At the r²SCAN+U level, Li3MnSbO6 (space group C2) shows an electron mass 9° off the a-axis of 3.6 m_0, an electron m* at 9° relative to the a–b plane normal of 13 m_0 and an effective mass of electrons along the crystallographic b axis of 16 m_0.
At the r²SCAN+rVV10 level, Ba2AlSbSe5 (space group Cmc2_1) shows an electron mass parallel to the a-axis of 0.22 m_0, an effective mass of electrons along the crystallographic b axis of 4.4 m_0 and an electron effective mass me* along the c direction of 5.7 m_0.
At the r²SCAN level, CaAgGaF6 (space group P-31c) shows an in-plane (ab) electron effective mass of 0.55 m_0 and an electron effective mass me* along the c direction of 0.57 m_0.
At the r²SCAN level, Mg3Nb6O11 (space group P-3m1) shows an in-plane (ab) electron effective mass of 1.4 m_0 and an electron effective mass me* along the c direction of 1.4 m_0.
At the r²SCAN+rVV10 level, Rb2CeAg2S4 (space group C2/m) shows an effective mass of electrons along the crystallographic b axis of 8.0 m_0.
At the r²SCAN+rVV10 level, K3ZrSe3 (space group C2/m) shows a me* at 3° from [10−1] of 0.40 m_0, a me* at 8° from [101] of 0.66 m_0 and an effective mass of electrons along the crystallographic b axis of 0.80 m_0.
According to r²SCAN+rVV10, K2PdBr4 (space group P4/mmm) has an in-plane (ab) electron effective mass of 0.55 m_0 and an electron effective mass me* along the c direction of 6.0 m_0.
At the r²SCAN+rVV10 level, CdS (space group R3m) shows an in-plane (ab) electron effective mass of 0.17 m_0 and an electron effective mass me* along the c direction of 0.16 m_0. Experiment gives CdS (P63mc) an electron mass of 0.21 m_e (single crystal, in the basal plane) and an electron mass of 0.21 m_e (along c).
At the r²SCAN level, Ag2TiV2S6 (space group C2/m) shows an effective mass of electrons along the crystallographic b axis of 2.0 m_0, an electron effective mass perpendicular to the bc plane of 2.9 m_0 and an electron effective mass me* along the c direction of 5.7 m_0.
According to r²SCAN+rVV10, As2Te3O11 (space group P-1) has an electron mass 17° off the a-axis of 0.55 m_0, a me* at 23° from [1−10] of 1.4 m_0 and an electron m* at 19° relative to the a–b plane normal of 3.3 m_0.
According to r²SCAN+U, CdGaWO5 (space group C2/c) has an effective mass of electrons along the crystallographic b axis of 0.40 m_0, a me* at 13° from the (100) plane normal of 0.46 m_0 and an effective mass mn* for electrons 13° away from the c axis of 0.54 m_0.
According to r²SCAN, CaSnIrO6 (space group P-31c) has an in-plane (ab) electron effective mass of 1.3 m_0 and an electron effective mass me* along the c direction of 7.0 m_0.